Simulation summary

MACE-MPA-0 (machine-learned potential) run on Cr3FeSi4 (No. 146), biaxially strained by +2.4% in the (0001) plane finished: volume = 12.6 Å³ per atom
LDA run on HfN3WZr (No. 156) (remark: doubtful: it includes the strain energy of another functional's geometry) finished: energy of formation = -1.53 eV per atom
SCAN run on As2In7P5 (No. 5), C2 configuration, 48% heteroatomic pairs finished: hole mass (harmonic mean over directions) = 0.110 m_e
PBE run on Co3Rh (No. 65), biaxially strained by +1.6% in the (010) plane finished: volume = 12.0 Å³ per atom
vdW-DF-C09 run on Hg2AsI (R3m) finished: lowest optical phonon at the zone centre (negative if imaginary) = 21.61 cm⁻¹
LDA run on GaNaSSe, 2D sheet, constrained to the InGaSSe lattice finished: theoretical band gap = 0.00 eV
PBEsol run on BiFeO3 (P4mm) finished: net moment = 0.00 μB per atom [experiment: BiFeO3 (perovskite): saturation moment per atom 0.01 μB (in a saturating field, 5 K, weak ferromagnetism of canted antiferromagnet, epitaxial film, SQUID magnetometry)]
PBE run on Sr2PdO3 (Immm), +1.5% biaxial strain in the (100) plane finished: lattice constant a = 3.553 Å, lattice constant b = 4.093 Å, lattice constant c = 13.08 Å, density = 5.755 g/cm³, mean distance to the nearest neighbour = 2.222 Å, shortest distance from O to its first shell of neighbours = 2.047 Å [experiment: Sr2PdO3 (Immm): a = 3.539, b = 3.985, c = 12.847 Å (diffraction, on the paper's own axes); unstrained Sr2PdO3 (Immm): density 6.06 g/cm³ (X-ray density, X-ray powder diffraction)]
PBEsol run on AlAs5Ga4 (No. 44), uniaxially strained by -0.75% along [100] finished: lattice constant a = 3.998 Å, lattice constant b = 20.12 Å, lattice constant c = 5.701 Å, density = 4.928 g/cm³, mean distance to the nearest neighbour = 2.458 Å, shortest distance from Ga to its first shell of neighbours = 2.459 Å
Tersoff (force field) run on GeSi (No. 53), [100]–[010] shear strain: +3% finished: lowest optical phonon at the zone centre (negative if imaginary) = 118.2 cm⁻¹
PET-OMat-S (machine-learned potential) run on InNbO2Te2 (No. 4), uniaxially strained by -1% along [001] finished: energy relative to the unstrained cell = 0.373 meV/atom, uniaxial stress, positive in tension = -0.460 GPa
PBE run on AlGa2P3 (No. 119), P = 8 GPa finished: static permittivity = 11.2
PBE run on cubic SrF2 (Fm-3m) finished: mean electron mass = 0.52 electron masses
PBEsol run on forsterite (Mg2SiO4) (Pnma), -0.8% uniaxial strain along [100] finished: hole mass (harmonic mean over directions) = 2.078 m_e, energy relative to the unstrained cell = 0.406 meV/atom, uniaxial stress, positive in tension = -1.358 GPa
LDA run on In2NTe (No. 40) finished: volume = 25.5 Å³ per atom
LDA run on Ge2Sb2S2Te3 (Cm) (remark: doubtful: the gap is so narrow that the bands may be inverted) finished: hole mass (harmonic mean over directions) = 0.235 m_e